First-principles data

When Ta8Rh [I4/mmm] is calculated with DFT-r2SCAN, the density of electronic states g(E) within roughly 0.4 eV on either side of the Fermi level is 0.877 states/eV per atom.

We ran r²SCAN+D3(BJ)-ATM on a Ti dopant on a W site in tungsten digermanide (WGe2) [No. 139] (1-in-9 replacement) and found that its density of electronic states g(E) within roughly 0.4 eV on either side of the Fermi level is 0.268 states/eV per atom.

When a Bi dopant on a Se site (site 2 of 5) in Pt5SSe5Te4 [No. 156] (1-in-15 replacement) is calculated with DFT (LDA), the density of electronic states g(E) within roughly 0.4 eV on either side of the Fermi level is 0.326 states/eV per atom.

When a F dopant on an O site in pyrite-type iridium(IV) oxide (12.5% F-doped) is calculated with DFT (LDA), the density of electronic states g(E) within roughly 0.4 eV on either side of the Fermi level is 0.579 states/eV per atom.

When a neutral Cu-on-Sn antisite (next to 3 Au and 3 In) in AuCuIn2Sn4 [P3m1] (32-atom cell) is calculated with r²SCAN+SOC, the density of electronic states g(E) within roughly 0.4 eV on either side of the Fermi level is 0.447 states/eV per atom.

When Nb6Zn2Mg3In [No. 107] is calculated with DFT-PBEsol, the density of electronic states g(E) within roughly 0.4 eV on either side of the Fermi level is 0.626 states/eV per atom and the enthalpy of mixing ΔH_mix from the P4/mmm end members Nb3ZnIn2 and Nb3ZnMg2 is -39.77 meV/atom.

When the neutral Ag vacancy (7-fold site) in Sr7Pd2Ag2 [No. 44] (cell size N_atoms = 33) is calculated with SOGGA, the density of electronic states g(E) within roughly 0.4 eV on either side of the Fermi level is 0.631 states/eV per atom.

We ran DFT-PBEsol on CoNi2Pt2Pd [No. 119] and found that its density of electronic states g(E) within roughly 0.4 eV on either side of the Fermi level is 1.415 states/eV per atom, its spin polarization ratio near the Fermi energy is -33.93 % and its largest atomic spin magnetic moment is 1.853 μ_B.

We ran HISS on a Ge dopant on an Al site in LaYAl2 [No. 123] (1-in-16 replacement) and found that its density of electronic states g(E) within roughly 0.4 eV on either side of the Fermi level is 0.349 states/eV per atom.

We ran rev-vdW-DF2 on neutral Al on the Mo site in W3Mo3Al2 [No. 155] (cell size N_atoms = 32) and found that its density of electronic states g(E) within roughly 0.4 eV on either side of the Fermi level is 0.459 states/eV per atom.

We ran DFT-r2SCAN on the neutral In vacancy in YZnIn2 [No. 123] (cell size N_atoms = 32) and found that its density of electronic states g(E) within roughly 0.4 eV on either side of the Fermi level is 0.419 states/eV per atom.

When W substituting for U in YUO4 [I41/amd] (1 in 4) is calculated with DFT-PBEsol (remark: doubtful), the density of electronic states g(E) within roughly 0.4 eV on either side of the Fermi level is 0.688 states/eV per atom and the spin polarization ratio near the Fermi energy is 76.56 %.

When FePd3 [No. 139] is calculated with DFT-PBEsol, the density of electronic states g(E) within roughly 0.4 eV on either side of the Fermi level is 0.905 states/eV per atom, the spin polarization ratio near the Fermi energy is -32.11 % and the largest atomic spin magnetic moment is 3.275 μ_B. Measurements on FePd3 (Cu3Au (L1_2) type, ordered, Pm-3m) find an ordered moment of 3 μB (for Fe, extrapolated to 0 K, neutron diffraction and magnetization).

We ran DFT-PBEsol on IrCu3 [No. 194] and found that its density of electronic states g(E) within roughly 0.4 eV on either side of the Fermi level is 0.910 states/eV per atom.

We ran DFT-r2SCAN on neutral Al on the Ir site in IrRh4Al5 [No. 123] (cell size N_atoms = 40) and found that its density of electronic states g(E) within roughly 0.4 eV on either side of the Fermi level is 0.321 states/eV per atom.

When face-centered cubic cobalt metal is calculated with HSEsol, the density of electronic states g(E) within roughly 0.4 eV on either side of the Fermi level is 0.429 states/eV per atom, the spin polarization ratio near the Fermi energy is -65.30 % and the largest atomic spin magnetic moment is 2.004 μ_B. In the lab, Co (cubic close-packed (fcc), nanocrystalline, Fm-3m) shows an ordered moment of 1.8 μB (film, 21.6 nm, for Co, 300 K, SQUID magnetometry).

We ran r²SCAN+SOC on a Hf dopant on an Y site in CaYIn6 [No. 123] (1-in-4 replacement) and found that its density of electronic states g(E) within roughly 0.4 eV on either side of the Fermi level is 0.432 states/eV per atom.

When a Zn dopant on an In site (site 1 of 6) in Au5Ag4In6 [No. 8] (1-in-18 replacement) is calculated with DFT-HSE06, the density of electronic states g(E) within roughly 0.4 eV on either side of the Fermi level is 0.313 states/eV per atom.

When MgZr2As2 [No. 127] is calculated with r²SCAN+SOC, the density of electronic states g(E) within roughly 0.4 eV on either side of the Fermi level is 0.456 states/eV per atom.

We ran DFT-r2SCAN on a Cu dopant on a Ni site (next to 8 Al, 5 Ni and 1 Ru) in RuCo2Ni3Al6 [No. 25] (1-in-6 replacement) and found that its density of electronic states g(E) within roughly 0.4 eV on either side of the Fermi level is 0.328 states/eV per atom, its spin polarization ratio near the Fermi energy is 12.11 %, its net spin magnetisation per cell is 2.986 μ_B and its largest atomic spin magnetic moment is 0.981 μ_B.

When LaPt2Zn4 [P42/mnm] is calculated with WC, the density of electronic states g(E) within roughly 0.4 eV on either side of the Fermi level is 0.381 states/eV per atom.

When neutral Ti on the Nb site in TiNb2Ru4Al [No. 166] (cell size N_atoms = 32) is calculated with DFT-HSE06, the density of electronic states g(E) within roughly 0.4 eV on either side of the Fermi level is 0.259 states/eV per atom.

We ran DFT-PBEsol on neutral Si on the Ge site in SrRhGe2Si [No. 107] (cell size N_atoms = 25) and found that its density of electronic states g(E) within roughly 0.4 eV on either side of the Fermi level is 0.373 states/eV per atom.

When the neutral Ta vacancy (site 1 of 2) in ZrTa3C4 [No. 47] (cell size N_atoms = 32) is calculated with DFT-r2SCAN (remark: doubtful), the density of electronic states g(E) within roughly 0.4 eV on either side of the Fermi level is 0.242 states/eV per atom.